| Formula | Symmetry | Case | Functional | Atomic volume [Å³/atom] | measured |
|---|---|---|---|---|---|
| SnGe$_{3}$Se$_{2}$Te$_{2}$ | R3m, rhombohedral | -0.75% uniaxial strain along [1-100] | rev-vdW-DF2 | 26.4 | - |
| Co$_{3}$Ni$_{4}$ | I4/mmm, tetragonal | - | PBEsol | 10.3 | - |
| ZrCd$_{2}$ | I4$_{1}$/amd, tetragonal | -2.25% biaxial strain in the (001) plane | PET-OMAD-S (machine-learned potential) | 20.3 | - |
| Ti$_{4}$RuRh | P4/mmm, tetragonal | - | PBEsol | 14.8 | - |
| C$_{3}$Cl$_{3}$N$_{3}$ | C2/c, monoclinic | at 4 GPa | r²SCAN+D3(BJ) | 14.2 | C3Cl3N3 (Pmmn) at ambient pressure: volume = 21.63 Å³/atom (diffraction) |
| NaCrTe$_{2}$ | P$\bar{3}$m1, trigonal | - | r2SCAN | 26.4 | - |
| WMoRu$_{5}$Ir | P1, triclinic | - | MACE-MPA-0 (machine-learned potential) | 14.5 | - |
| CuAlS$_{2}$ | R3m, rhombohedral | - | PET-MAD-S 1.6 (machine-learned potential) | 16.5 | CuAlS2 (I-42d): volume = 18.57 Å³/atom (diffraction) |